At the HISS level, InVO$_2$ in #166 shows a highest spin magnetic moment among all atomic sites of 1.683 Bohr magnetons.

At the PET-MAD-S 1.6 (machine-learned potential) level, thortveitite-type In$_2$Si$_2$O$_7$ (uniaxial strain ∥ [001]: -2%) shows a cell volume per atom of 12 A^3/atom. Experiment gives unstrained In2Si2O7 (C2/m) a volume of 11.89 Å³/atom (300 K, diffraction).

At the r2SCAN level, AuRhO2 in P63/mmc shows an electron effective mass of 0.55 m_e.

According to PBEsol, Al$_5$BN$_6$ in #157 (remark: without LO-TO splitting) has a highest-frequency Γ mode without LO–TO splitting of 815 1/cm.

According to PBEsol, In in #139 ([001] axis strained by +2%, remaining dimensions unchanged) has a ρ(300 K) of 8 μΩ-cm. In experiments on unstrained In (tetragonal, In type, I4/mmm), the resistivity is 8 μΩ cm.

According to PBEsol, Ag3In2GaO6 in C2/m has a cell volume per atom of 14 A^3/atom.

At the HSE12s level, Au$_5$Ba in #191 shows a calculated band gap of 0.0 eV. Measurements on Au5Ba (P6/mmm) find a band gap of 0 eV (a metal, no gap).

According to PBEsol, AlGaSb$_2$ in #25 has a cell volume per atom of 29 A^3/atom.

At the PBEsol level, Mn$_2$OSe in #122 (remark: not the ground state) shows a cell volume per atom of 18 A^3/atom.

According to PBEsol, Ga$_2$Ru$_3$Mn in #164 has a formation energy per atom of -0.3 eV/atom.

At the N12-SX level, MgCd4S5 in I-4m2 shows a calculated E$_g$^dir of 2.583 eV.

According to r2SCAN+D3(BJ), Zn₂AsBr in No. 122 has a cell volume per atom of 24 A^3/atom.